rutile-type RuO2, +0.5% uniaxial strain along [100] by GFN1-xTB (tight binding) => atomic volume 10.6 Å^3/atom; vs observed: unstrained RuO2 (P42/mnm): volume 10.45 Å³/atom (diffraction)
WAg3 [Pmmm] by HSE06 => atomic volume 16.9 Å^3/atom